Calculated properties

r2SCAN+D3(BJ) run on beta-bismuth monoiodide finished: E_form = -0.5 eV per atom; vs experiment: formation enthalpy = -13.33 kcal/mol (298 K)
PET-OMat-S (machine-learned potential) run on rhombohedral ordered Hf0.4Zr0.2Ti0.4N (space group R3m), +0.75% equibiaxial strain in (0001) finished: strain energy per atom = 1.630 meV atom⁻¹, mean in-plane normal stress in the tension-positive convention = 3.158 GPa
PET-OMat-S (machine-learned potential) run on mawbyite (H2PbFe2As2O10), (100)-plane biaxial strain: -3%, cell clamped out of plane finished: strain energy per atom = 15.17 meV atom⁻¹, mean in-plane normal stress in the tension-positive convention = -7.318 GPa
PET-MAD-S 1.6 (machine-learned potential) run on tetragonal Ba2SrPbO (space group P4/mmm), +3.6% equibiaxial strain in (001) finished: mean atomic volume = 33 Å³/atom
LDA run on Li2InSn (space group Fm-3m), at 6 GPa finished: mean atomic volume = 17 Å³/atom
PBE+U run on monoclinic zinc silicon nitride (ZnSiN2) (space group P2_1/c) (remark: doubtful) finished: directionally averaged hole effective mass (harmonic mean) = 1.171 m0
LDA run on L12 ZrIr3 (space group Pm-3m) (remark: without LO-TO splitting) finished: highest optical phonon frequency at Γ = 221 cm^-1
GW (G₀W₀@PBEsol) run on wurtzite copper hydride, +2% equibiaxial strain in (10-10) finished: computed minimum vertical band gap = 1.745 eV
MACE-MPA-0+D3(BJ) (machine-learned potential) run on hexagonal BaZrAg2Pb2 (space group P-62m), pressure: 2 GPa finished: mean atomic volume = 25 Å³/atom
PET-OMAD-S (machine-learned potential) run on cubic Zr3Ni3Sb4 (space group I-43d), pressure: 5 GPa finished: lowest ω_opt(Γ) (< 0 if imaginary) = 82.36 cm^-1
GGA-PBE run on TaMoS4, sheet, +1% uniaxial strain in its plane, at right angles to a shortest lattice vector, other dimensions held finished: computed energy band gap = 0.0 eV
SevenNet-0 (machine-learned potential) run on tetragonal PbAl2ZrO6 (space group P4/mmm) finished: lowest ω_opt(Γ) (< 0 if imaginary) = -226.1 cm^-1
PET-OMat-S (machine-learned potential) run on 2H-aluminum nitride, -2% [0001] uniaxial strain finished: strain energy per atom = 4.337 meV atom⁻¹, uniaxial tensile stress (negative in compression) = -6.207 GPa
AM05 run on orthorhombic ZrNiSi2 (space group Pmn2_1), -1.5% equibiaxial strain in (010) finished: N(E) within ~0.2 eV of E_F = 0.285 states/eV per atom
LDA run on orthorhombic ordered Ga0.2Al0.8As (space group Imm2), +1% [001] uniaxial strain finished: lowest ω_opt(Γ) (< 0 if imaginary) = 66.81 cm^-1, ⟨ε_∞⟩ = 10.22, direction-averaged n(0) = 3.197
LDA run on SnTiMoSe6 (space group Cm), on the lattice of SnTiMoS6 (remark: doubtful) finished: N(E) within ~0.2 eV of E_F = 0.424 states/eV per atom
GGA-PBEsol run on monoclinic ordered CoPtGe0.5Si1.5 (space group Pm) finished: mean atomic volume = 13 Å³/atom
GGA-PBEsol run on rhombohedral ScGa2AlO6 (space group R3) finished: CBM effective mass = 0.37 m0
LAK run on trigonal YLuO3 (space group P3m1), +3% equibiaxial strain in (0001) finished: computed minimum vertical band gap = 4.754 eV
GGA-PBE run on BiSbSeTe2, atomically thin sheet finished: lowest ω_opt(Γ) (< 0 if imaginary) = 35.44 cm^-1
LDA run on hexagonal TaReS2Se2 (space group P-6m2) finished: N(E) within ~0.2 eV of E_F = 0.781 states/eV per atom, spin polarisation near the Fermi level = 7.10 %
WC run on orthorhombic GeZnO2 (space group Pmc2_1) (remark: without LO-TO splitting) finished: highest optical phonon frequency at Γ = 652 cm^-1
HSE06@PBE run on monoclinic ordered In0.5GaAl0.5O3 (space group Cm) finished: computed minimum vertical band gap = 3.636 eV
rSCAN run on tetragonal Pb3HfSnO7 (space group I4mm) finished: directionally averaged hole effective mass (harmonic mean) = 1.146 m0
r²SCAN run on vacancy-ordered double perovskite cesium hexachlorostannate (space group Fm-3m) finished: G_H = 6.49 GPa, Hill Young's modulus E_H = 16.44 GPa, elastic tensor component C11 = 18.20 GPa, elastic tensor component C12 = 8.50 GPa, elastic tensor component C44 = 7.89 GPa
r²SCAN run on rhombohedral WNbCSi (space group R3m) finished: E_form = -0.1 eV per atom
PBE+D3(BJ) run on 1T-niobium diselenide finished: mean atomic volume = 21 Å³/atom; vs experiment: NbSe2 (P-6m2): volume = 21.56 Å³/atom (diffraction)
LDA run on cubic SnTiO3 (space group Pm-3m) finished: mean atomic volume = 12 Å³/atom
PET-MAD-S 1.6 (machine-learned potential) run on In2AlP2Sb (space group I-4m2), -0.75% biaxial strain in the (001) plane finished: mean atomic volume = 26 Å³/atom
PBE+D3(BJ) run on rhombohedral Bi2TeI (space group R-3m), -1.2% equibiaxial strain in (0001) finished: strain energy per atom = 1.504 meV atom⁻¹, mean in-plane normal stress in the tension-positive convention = -0.570 GPa
GW (G₀W₀@PBE) run on half-Heusler TaFeSb, +1% equibiaxial strain in (001) finished: computed energy band gap = 0.5 eV; vs experiment: unstrained TaFeSb (F-43m): band gap = 0.53 eV (room-temperature FTIR reflectance)
GGA-PBEsol run on hexagonal ordered Sn0.5Ge0.5 (space group P6_3mc) finished: total-energy difference E − E_R-3m = -46.59 meV atom⁻¹